* Ti6Bi2P [P-62m]: r2SCAN lattice constant a 7.235 Å, lattice constant c 3.621 Å, density 7.448 g/cm³, mean distance to the nearest neighbour 2.602 Å
* SbGaO2Se [P4mm, no. 99], (001) plane strained biaxially by +0.75%: HSE06 lattice constant a 3.778 Å, lattice constant c 5.788 Å, density 6.079 g/cm³, mean distance to the nearest neighbour 2.136 Å, shortest distance from Ga to its first shell of neighbours 2.021 Å, longest distance from Ga to its first shell of neighbours 2.021 Å
* indium selenide (InSe) [I4/mmm, no. 139], (001) plane strained biaxially by -0.5%: r2SCAN lattice constant a 4.153 Å, lattice constant c 11.54 Å, density 6.466 g/cm³, mean distance to the nearest neighbour 2.656 Å, shortest distance from Se to its first shell of neighbours 2.656 Å, longest distance from Se to its first shell of neighbours 3.404 Å [measured: unstrained InSe (phase not stated): density = 5.55 g/cm³]
* Tl2SnF2Cl4 [C2/m, no. 12], (001) plane strained biaxially by -1%: r2SCAN+rVV10 lattice constant a 8.923 Å, lattice constant b 9.751 Å, lattice constant c 6.651 Å, density 5.450 g/cm³, mean distance to the nearest neighbour 2.397 Å, shortest distance from Tl to its first shell of neighbours 2.924 Å
* Sc2FeCo3 [R-3m]: PBEsol lattice constant a 4.874 Å, lattice constant c 11.41 Å, density 6.844 g/cm³, mean distance to the nearest neighbour 2.494 Å, shortest distance from Fe to its first shell of neighbours 2.366 Å, longest distance from Fe to its first shell of neighbours 2.366 Å
* potassium copper sulfide (KCu4S3) [P4/mmm, no. 123], (001) plane strained biaxially by -2%: r2SCAN lattice constant a 3.774 Å, lattice constant c 9.552 Å, density 4.754 g/cm³, mean distance to the nearest neighbour 2.434 Å, shortest distance from Cu to its first shell of neighbours 2.290 Å, longest distance from Cu to its first shell of neighbours 3.074 Å [measured: unstrained KCu4S3 (KCu4S3 type, P4/mmm): a = 3.908, c = 9.28 Å (single crystal, X-ray diffraction); unstrained KCu4S3 (tetragonal, P4/mmm): density = 4.565 g/cm³ (X-ray density)]
* tungsten molybdenum titanium selenide (WMo2TiSe8) [P3m1, no. 156], +1.2% axial strain in the [11-20] direction: r2SCAN+D3(BJ) lattice constant a 3.342 Å, lattice constant c 25.83 Å, density 6.964 g/cm³, mean distance to the nearest neighbour 2.530 Å, shortest distance from Mo to its first shell of neighbours 2.529 Å, longest distance from Mo to its first shell of neighbours 2.540 Å
* FeCu2 [Fmmm]: PBEsol (remark: not the ground state) lattice constant a 3.480 Å, lattice constant b 3.518 Å, lattice constant c 11.01 Å, density 9.015 g/cm³, mean distance to the nearest neighbour 2.474 Å, shortest distance from Cu to its first shell of neighbours 2.474 Å
* Ga4In3P5As2 [R3m, no. 160], (0001) plane strained biaxially by -1.5%: r2SCAN lattice constant a 3.972 Å, lattice constant c 69.99 Å, density 4.835 g/cm³, mean distance to the nearest neighbour 2.411 Å, shortest distance from P to its first shell of neighbours 2.346 Å, longest distance from P to its first shell of neighbours 2.553 Å
* cobalt iodide (CoI3) [C2/m, no. 12], -0.8% axial strain in the [010] direction: r2SCAN+rVV10 lattice constant a 6.662 Å, lattice constant b 11.42 Å, lattice constant c 6.821 Å, density 5.905 g/cm³, mean distance to the nearest neighbour 2.588 Å, shortest distance from I to its first shell of neighbours 2.586 Å
* SrLaZn2Si2 [P-3m1], +1.5% biaxial strain in the (0001) plane: r2SCAN lattice constant a 4.298 Å, lattice constant c 8.869 Å, density 4.838 g/cm³, mean distance to the nearest neighbour 2.759 Å, shortest distance from Zn to its first shell of neighbours 2.482 Å, longest distance from Zn to its first shell of neighbours 2.482 Å
* lead zinc tin sulfide (PbZn2SnS4) [Pmmm, no. 47]: r2SCAN lattice constant a 3.899 Å, lattice constant b 5.507 Å, lattice constant c 7.837 Å, density 5.772 g/cm³, mean distance to the nearest neighbour 2.737 Å
* Sn2Te3 [R-3m], +1.5% biaxial strain in the (0001) plane: rVV10 lattice constant a 4.419 Å, lattice constant c 60.23 Å, density 6.066 g/cm³, mean distance to the nearest neighbour 3.057 Å, shortest distance from Sn to its first shell of neighbours 3.013 Å, longest distance from Sn to its first shell of neighbours 3.417 Å
* CsZnCdBO3Cl2 [R3], at 0.5 GPa: HSE06 lattice constant a 5.141 Å, lattice constant c 29.28 Å, density 3.273 g/cm³, mean distance to the nearest neighbour 1.976 Å
* V4Mo3Os2 [P-3m1], at 8 GPa: r2SCAN lattice constant a 4.259 Å, lattice constant c 7.871 Å, density 11.71 g/cm³, mean distance to the nearest neighbour 2.587 Å, mean distance from the Os site to its 14 nearest neighbours 2.784 Å
* intermetallic Sc2Ag [I4/mmm, no. 139]: r2SCAN lattice constant a 3.319 Å, lattice constant c 11.97 Å, density 4.981 g/cm³, mean distance to the nearest neighbour 2.958 Å
* VZrS2Se2 [P-3m1, no. 164]: rev-vdW-DF2 lattice constant a 3.528 Å, lattice constant c 11.78 Å, density 4.763 g/cm³, mean distance to the nearest neighbour 2.534 Å, shortest distance from Zr to its first shell of neighbours 2.544 Å, longest distance from Zr to its first shell of neighbours 2.544 Å
* calcium hafnium nitride (CaHfN2) [R-3m, no. 166], chemically ordered, P2/m: r2SCAN lattice constant a 3.373 Å, lattice constant c 16.12 Å, density 7.894 g/cm³, mean distance to the nearest neighbour 2.293 Å
* ordered Si0.5Ge0.5 [P-4m2, no. 115]: r2SCAN lattice constant a 3.923 Å, lattice constant c 11.09 Å, density 3.917 g/cm³, mean distance to the nearest neighbour 2.390 Å
* intermetallic Sc2IrCoGa4 [Amm2, no. 38]: r2SCAN lattice constant a 6.593 Å, lattice constant b 4.086 Å, lattice constant c 9.544 Å, density 8.008 g/cm³, mean distance to the nearest neighbour 2.518 Å
* Mg2Cd2Se3Te [C2, no. 5]: r2SCAN lattice constant a 13.73 Å, lattice constant b 6.152 Å, lattice constant c 6.151 Å, density 4.552 g/cm³, mean distance to the nearest neighbour 2.620 Å, β of the conventional cell 116.4 °
* BaSrSnBiO6 [F-43m, no. 216]: r2SCAN lattice constant a 8.467 Å, density 7.098 g/cm³, mean distance to the nearest neighbour 2.254 Å
* Cu2ZnGa2S5 [Cm]: r2SCAN lattice constant a 19.49 Å, lattice constant b 3.746 Å, lattice constant c 5.354 Å, density 4.348 g/cm³, mean distance to the nearest neighbour 2.275 Å, β of the conventional cell 105.9 °
* La3IrNi2Pb3 [P-62m], -2.25% biaxial strain in the (0001) plane: r2SCAN lattice constant a 7.446 Å, lattice constant c 4.314 Å, density 10.80 g/cm³, mean distance to the nearest neighbour 2.894 Å, shortest distance from Ir to its first shell of neighbours 2.896 Å, longest distance from Ir to its first shell of neighbours 3.053 Å
* CaTi2O4-type MgAl2O4: r2SCAN lattice constant a 2.771 Å, lattice constant b 9.158 Å, lattice constant c 9.365 Å, density 3.977 g/cm³, mean distance to the nearest neighbour 1.897 Å, shortest distance from Al to its first shell of neighbours 1.835 Å [measured: a = 2.79, b = 9.213, c = 9.397 Å (single crystal, single-crystal X-ray diffraction, on the paper's own axes); MgAl2O4 (spinel, Fd-3m): density = 3.57 g/cm³ (polycrystal, Raytran spinel)]
* Al2B5N4As3 [R3m, no. 160]: r2SCAN+rVV10 lattice constant a 2.908 Å, lattice constant c 61.75 Å, density 4.282 g/cm³, mean distance to the nearest neighbour 1.764 Å
* Ti2Pt3S3Se7 [P3m1, no. 156]: r2SCAN+D3(BJ) lattice constant a 3.608 Å, lattice constant c 27.82 Å, density 7.043 g/cm³, mean distance to the nearest neighbour 2.482 Å, shortest distance from Se to its first shell of neighbours 2.479 Å, longest distance from Se to its first shell of neighbours 2.583 Å
* Ga2STe2 [Imm2], +0.75% biaxial strain in the (100) plane: HSE06 lattice constant a 4.134 Å, lattice constant b 12.09 Å, lattice constant c 5.961 Å, density 4.758 g/cm³, mean distance to the nearest neighbour 2.399 Å, strain normal to the (100) plane -0.133 %
* TlSeS [P2_1/c, no. 14], at a pressure of 1.5 GPa: rev-vdW-DF2 lattice constant a 5.114 Å, lattice constant b 8.897 Å, lattice constant c 7.046 Å, density 6.656 g/cm³, mean distance to the nearest neighbour 2.512 Å, shortest distance from S to its first shell of neighbours 2.542 Å
* rutile-type ZrO2 [P42/mnm]: PBEsol lattice constant a 4.854 Å, lattice constant c 3.243 Å, density 5.356 g/cm³, mean distance to the nearest neighbour 2.098 Å [measured: ZrO2 (phase not stated): density = 5.68 g/cm³ (powder, 298 K)]
* intermetallic AuCuIn2 [P3m1, no. 156]: PBEsol lattice constant a 3.204 Å, lattice constant c 8.734 Å, density 10.48 g/cm³, mean distance to the nearest neighbour 2.698 Å
* La3ZnO [Pm-3m]: r2SCAN lattice constant a 5.018 Å, density 6.548 g/cm³, mean distance to the nearest neighbour 2.717 Å